Formula	Space group	Case	Method	Remark	Theoretical E_gap [eV]	experiment
AgCdHgBSe4	I-4	+2% uniaxial strain along [100]	HSE06 hybrid DFT	-	0.87	-
MoAs2	C2/m	+2% biaxial strain in the (010) plane	r²SCAN-L	-	0.00	unstrained MoAs2 (C2/m): band gap 0 eV (a metal, no gap)
PtSeO4	Cmcm	-	GW (G0W0 from r²SCAN)	-	1.29	-
Ti6CdSn	Pmm2	on the lattice of Ti6InSn	r2SCAN meta-GGA	-	0.00	-
Cr5Te6Se2	C2/m	-	HSE06 hybrid DFT	-	0.00	-
ScGe2	Cmcm	+2.25% shear strain between [100] and [001]	rSCAN	-	0.00	unstrained ScGe2 (Cmcm): band gap 0 eV (a metal, no gap)
HfGeO4	Cmmm	-	HSE06@PBE	-	3.44	-
Ag2Al	Pmmn	-	HSEsol	-	0.00	-
RaMoF6	R-3m	+2% biaxial strain in the (11-20) plane, other dimensions held	r2SCAN meta-GGA	-	0.55	-
Pb2GeHgTe4	Cmmm	on the lattice of Pb2SnHgTe4	HSE06 hybrid DFT	-	0.00	-
ordered Tl2Se2.5Te0.5	I4/m	at 0.5 GPa	GGA-PBEsol	-	0.00	-
PtTe2	Pa-3	-	PBEsol+U	-	0.00	PtTe2 (1T monolayer, P-3m1): band gap 0.51 eV (monolayer, film, scanning tunneling spectroscopy)
RbIn2GaI4	P2/m	-	HSE06 hybrid DFT	-	2.13	-
YSeS	Cm	-	HSE06 hybrid DFT	-	2.60	-
m-LaNbO4	-	-	HSE06 hybrid DFT	-	5.49	optical gap 4.35 eV (from a fit that allows for excitons, at an unstated temperature, by diffuse reflectance, on a powder)
rock-salt InSe	Fm-3m	-	HSE06 hybrid DFT	-	0.00	InSe (phase not stated): band gap 1.2 eV (approximate)
InGa2TeSe2	P3m1	+2% biaxial strain in the (0001) plane	HSE06+D3	-	0.61	-
Sc2In3YSb6	P3m1	-	HSE06 hybrid DFT	-	0.00	-
C8H18N2Se4	C2/m	-	rVV10	-	1.18	-
Co2Ga3	P-3m1	-1% uniaxial strain along [0001]	PBEsol+DMFT	-	0.00	-
Mg4Pt3Zn	P4/mmm	-	r²SCAN-L	-	0.00	-
massicot (PbO)	-	at 3 GPa	HSE06 hybrid DFT	-	2.81	PbO (β-PbO massicot, orthorhombic, Pbcm) at ambient pressure: band gap 2.7 eV
LaYAl2O6	P-3m1	-	TASK	-	5.63	-
RbSrCl3	P4/mbm	-	vdW-DF-cx	-	5.04	-
SnCdSeTe	P63mc	on the lattice of SnZnSeTe	r²SCANh	-	0.82	-
Zn3Cd5S8	Pm	-	HSE06 hybrid DFT	-	2.43	-
SnSe	F-43m	-	GGA-PBEsol	-	0.00	SnSe (orthorhombic GeS type, Pnma): band gap 0.9 eV
Sc4SiS4	Cc	on the lattice of In4SiS4	HSE06 hybrid DFT	doubtful: a control may not isolate what it is meant to, or may not be quite as described	0.94	-
Ba2NiAg3Si2	P3m1	on the lattice of Ba2NiCu3Si2	GGA-PBEsol	-	0.00	-
ordered Sn1.5Si0.5Pb	P3m1	-	HSE06 hybrid DFT	-	0.00	-
La3CuSnS7	P63	-	DFT-LDA	-	1.80	-
CuAlSe2	R3m	-	HSE06 hybrid DFT	-	0.22	CuAlSe2 (I-42d): band gap 2.67 eV (direct)